Simulation summary

Calculations on ordered Hf<sub>0.5</sub>Zr<sub>0.5</sub>NF in P-4m2 with TPSS yield a volume of 11 Å³/atom. Calculations on lithium metathioborate (LiBS<sub>2</sub>) in R3m with PBE yield a mean electron effective mass of 0.49 m_e. With r2SCAN+rVV10, we obtain for HfSSe in C2/m a hole mass (harmonic mean over directions) of 0.282 m_e. With rev-vdW-DF2, we obtain for fluorite-type Ga<sub>2</sub>Pt (same cell size and shape as AuGa<sub>2</sub>) a density of states within about 0.2 eV of the Fermi level of 0.459 states/eV per atom and a mean Fermi velocity of 8.586 10⁵ m/s. With HSE06@PBE, we obtain for aluminum fluoride (AlF<sub>3</sub>) in Pm-3m (biaxially strained by -2% in the (001) plane) a calculated band gap of 10.3 eV. Measurements on unstrained AlF3 (R-3c) find a band gap of 11.0 eV (approximate value). Calculations on Sr2HfZrO6 in P4/mmm with HSE06@PBE yield a calculated smallest direct gap of 5.455 eV. Calculations on zirconium silicate (ZrSiO<sub>4</sub>) in Imm2 with PBE yield a longest distance from Si to its first shell of neighbours of 1.636 Å. Calculations on ordered Sn<sub>0.375</sub>Ge<sub>0.0625</sub>Si<sub>0.5625</sub> in R3m with PET-MAD-S 1.6 (machine-learned potential) yield a bulk modulus of 62 GPa. With PBE, we obtain for ordered Sn<sub>0.5</sub>Ge<sub>0.25</sub>Si<sub>0.25</sub> in C2/m a volume of 29 Å³/atom. Calculations on Co<sub>3</sub>MnPbSi<sub>3</sub> in R3 with MACE-MPA-0 (machine-learned potential) yield an elastic constant C44 of 52.62 GPa, a Poisson's ratio (Hill average) of 0.293, a longitudinal speed of sound in a polycrystal of 4.733 km/s, a transverse speed of sound in a polycrystal of 2.561 km/s and an elastic Debye temperature of 361.4 K. With PBE, we obtain for wolframite-type zinc tungstate (biaxially strained by -0.5% in the (001) plane) a mean electron effective mass of 1.40 m_e. Calculations on Co<sub>2</sub>Fe<sub>3</sub>Pt in P4/mmm (biaxially strained by -2.25% in the (001) plane) with PBEsol yield a net magnetic moment of 1.9 μB/atom. Calculations on Al<sub>2</sub>LuO<sub>6</sub>Sc in I-42m with PBE yield a mean electron effective mass of 1.27 m_e. Calculations on yuanjiangite (AuSn) with rSCAN (remark: doubtful: it includes the strain energy of another functional's geometry) yield a formation energy of -0.1 eV/atom. Experimentally, AuSn (P63/mmc) has a formation enthalpy of -30.8 kJ/mol (solution calorimetry). With SevenNet-0 (machine-learned potential), we obtain for Ca<sub>2</sub>O<sub>6</sub>RuZr in C2/m a shear modulus (Hill average) of 59.45 GPa, a Young's modulus (Hill average) of 158.1 GPa, a Poisson's ratio (Hill average) of 0.330, a longitudinal speed of sound in a polycrystal of 6.971 km/s, a transverse speed of sound in a polycrystal of 3.513 km/s and an elastic Debye temperature of 502.6 K. With PBE+D3(BJ), we obtain for NaH4N3C3O4 in P-1 a lattice constant a of 3.587 Å, a lattice constant b of 9.125 Å, a lattice constant c of 9.168 Å, a density of 1.896 g/cm³, a mean distance to the nearest neighbour of 1.224 Å and a shortest distance from O to its first shell of neighbours of 0.988 Å. Measurements on it find a = 3.597, b = 9.126, c = 9.234 Å (on the paper's own axes). Calculations on HfN<sub>3</sub>TiV in I4mm (biaxially strained by +2.4% in the (001) plane) with r2SCAN yield a density of states within about 0.2 eV of the Fermi level of 0.572 states/eV per atom, an energy relative to the unstrained cell of 23.48 meV/atom and a mean in-plane stress, positive in tension of 14.42 GPa. Calculations on ordered AlAs<sub>0.5</sub>Sb<sub>0.5</sub> in R3m with GW (G0W0 from PBE) yield a calculated band gap of 1.3 eV. Calculations on Zr4Si3Ge in P2/m (on the lattice of Ti4Si3Ge) with PBE yield a mean distance to the nearest neighbour of 2.624 Å and a mean distance from the Zr site to its 12 nearest neighbours of 2.789 Å. With PBEsol, we obtain for BiFeI in Pmn2<sub>1</sub> (uniaxial strain ε = -1.5% along [001]) a volume of 24 Å³/atom. With PBE+D3(BJ), we obtain for NbSSe in P-3m1 a volume of 20 Å³/atom. Calculations on As<sub>3</sub>In<sub>6</sub>P<sub>2</sub>Sb in P3m1 with PET-OMAD-S (machine-learned potential) yield a lowest optical phonon at the zone centre (negative if imaginary) of 35.43 cm⁻¹. With SevenNet-0 (machine-learned potential), we obtain for LaBi5Al2O12 in Cm a lowest optical phonon at the zone centre (negative if imaginary) of -100.5 cm⁻¹. Calculations on CCl<sub>2</sub>P<sub>2</sub>Sr<sub>2</sub> in C2/m (biaxially strained by -3% in the (001) plane) with PBE yield a lowest optical phonon at the zone centre (negative if imaginary) of 50.40 cm⁻¹.